{"formula": "rhombohedral TiCr3Se6", "sg": "No. 146", "xc": "rev-vdW-DF2+U", "remark": "doubtful", "maximum local spin moment [Bohr magnetons]": 3.180}
{"formula": "monoclinic NiWO4", "sg": "No. 13", "case": "ferromagnetically ordered", "xc": "PBE+U", "maximum local spin moment [Bohr magnetons]": 1.715, "experiment": "NiWO4 (P2/c): ordered moment 2.25 μB (single crystal, for Ni, single-crystal neutron diffraction)"}
{"formula": "ScBi2FeO6", "sg": "R3", "xc": "PBE+U", "maximum local spin moment [Bohr magnetons]": 4.234}
{"formula": "hexagonal perovskite RbNiCl3", "case": "+2% uniaxial deformation along [0001], cell otherwise fixed", "xc": "DFT (PBEsol)", "maximum local spin moment [Bohr magnetons]": 1.428, "experiment": "unstrained RbNiCl3 (P63/mmc): ordered moment 1.3 μB (for Ni, extrapolated to 0 K, neutron diffraction)"}
{"formula": "tetragonal Co4V4Ge7", "sg": "No. 139", "xc": "DFT (PBE)", "maximum local spin moment [Bohr magnetons]": 0.000}
{"formula": "tetragonal Y5Fe4Rh11B4", "sg": "No. 123", "xc": "DFT (PBE)", "maximum local spin moment [Bohr magnetons]": 1.950}
{"formula": "orthorhombic Ni2BiPO6", "sg": "No. 63", "xc": "PBE+U", "maximum local spin moment [Bohr magnetons]": 1.800}
{"formula": "cubic Eu5Ir3Pb2", "sg": "No. 199", "xc": "PBE+U", "maximum local spin moment [Bohr magnetons]": 6.770}